First-principles data

With SevenNet-l3i5 (machine-learned potential), we obtain for GeTiO<sub>4</sub> (space group P312) a volume of 22.3 Å³/atom.
Calculations on Mo<sub>3</sub>WS<sub>6</sub>Se<sub>2</sub> (space group Cm) with PET-OMAD-S+D3(BJ) (machine-learned potential) yield a shear modulus (Hill average) of 48.97 GPa, a Young's modulus (Hill average) of 121.6 GPa and a Poisson's ratio (Hill average) of 0.241.
Calculations on MgZnSi2N4 (space group P21) (-4.5% uniaxial strain along [001], other dimensions held) with DFT-LDA (remark: doubtful) yield a hole mass (harmonic mean over directions) of 1.353 m_e.
With r2SCAN meta-GGA, we obtain for a free-standing 2D crystal of germanium diselenide (+3.2% biaxial strain in its plane) a lowest optical phonon at the zone centre (negative if imaginary) of 100.3 cm⁻¹.
Calculations on KTaO3 (space group Pm-3m) (+2.4% biaxial strain in the (111) plane) with PBE0 yield a calculated smallest direct gap of 4.599 eV. Experiment gives unstrained KTaO3 (Pm-3m) a smallest direct gap of 4.15 eV (295 K, spectroscopic ellipsometry).
Calculations on a free-standing 2D crystal of ZrHfS<sub>4</sub> (+2% biaxial strain in its plane) with HSE06@PBE yield a calculated band gap of 2.33 eV.
Calculations on HfTiN2 (space group P-6m2) with rSCAN yield an energy of formation of -1.90 eV/atom.
Calculations on Al<sub>5</sub>CuTi<sub>2</sub>IrCo (space group Pm) with DFT (PBEsol) yield a density of states within about 0.2 eV of the Fermi level of 0.521 states/eV per atom.
Calculations on cubic perovskite cesium cadmium bromide (space group Pm-3m) with GLLB-SC yield a calculated smallest direct gap of 2.349 eV. When CsCdBr3 (P63/mmc) is measured, the optical gap is 4.1 eV (experimental value quoted from earlier work).
With EAM (force field), we obtain for CoFe<sub>5</sub> (space group P-3m1) (-0.8% biaxial strain in the (0001) plane) a volume of 11.5 Å³/atom.
Calculations on lithium orthoantimonate (space group I4/mmm) with r2SCAN meta-GGA yield a mean electron mass of 0.62 m_e.
Calculations on InGa<sub>5</sub>N<sub>6</sub> (space group P3m1) (-0.5% biaxial strain in the (0001) plane) with DFT (PBE) yield a volume of 12.3 Å³/atom.
With DFT-LDA, we obtain for molybdenum mononitride (space group P6<sub>3</sub>/mmc) (-1% biaxial strain in the (0001) plane) a density of states within about 0.2 eV of the Fermi level of 0.369 states/eV per atom, an energy relative to the unstrained cell of 4.873 meV/atom and a mean in-plane stress, positive in tension of -8.082 GPa.
Calculations on vacancy-ordered double perovskite Cs2PbCl6 (space group Fm-3m) with MACE-MPA-0 (machine-learned potential) yield a volume of 36.4 Å³/atom. Experiment gives Cs2PbCl6 (Fm-3m) a volume of 31.57 Å³/atom (diffraction).
With DFT (PBE), we obtain for a sheet of GeSSe (on the lattice of SnSSe) a mean electron mass of 0.34 m_e.
Calculations on AuCu3-type Sn<sub>3</sub>Y with SevenNet-l3i5 (machine-learned potential) yield a lowest optical phonon at the zone centre (negative if imaginary) of 39.84 cm⁻¹.
Calculations on Ni<sub>3</sub>Mn (space group P4/mmm) (+1.6% uniaxial strain along [001]) with PET-OMat-S (machine-learned potential) yield an energy relative to the unstrained cell of 1.405 meV/atom and a uniaxial stress, positive in tension of 2.647 GPa.
With SevenNet-l3i5 (machine-learned potential), we obtain for Pd4GeHf (space group P-6m2) (remark: without LO-TO splitting) a top optical phonon of 197 cm-1.
With PET-OMat-S+D3(BJ) (machine-learned potential), we obtain for InB<sub>3</sub>N<sub>4</sub> (space group Imm2) an energy of formation of -0.15 eV/atom.
With DFT (PBE), we obtain for half-Heusler PtHfGe a lowest optical phonon at the zone centre (negative if imaginary) of 167.0 cm⁻¹.
Calculations on GaIn<sub>5</sub>As<sub>6</sub> (space group Cm) with MACE-MPA-0 (machine-learned potential) yield an energy of formation of -0.25 eV/atom.
With PET-OMat-S (machine-learned potential), we obtain for AlInP<sub>2</sub> (space group R3m) (-2% biaxial strain in the (0001) plane) an energy relative to the unstrained cell of 8.925 meV/atom and a mean in-plane stress, positive in tension of -3.133 GPa.
With DFT (PBEsol), we obtain for PbZrBa<sub>2</sub>O<sub>6</sub> (space group Fm-3m) a shear modulus (Hill average) of 79.03 GPa, a Young's modulus (Hill average) of 200.0 GPa, an elastic constant C11 of 265.6 GPa, an elastic constant C12 of 80.58 GPa and an elastic constant C44 of 71.12 GPa.
With PBE+D3(BJ), we obtain for Sn<sub>2</sub>PtS<sub>6</sub> (space group P-3m1) a hole mass (harmonic mean over directions) of 1.644 m_e.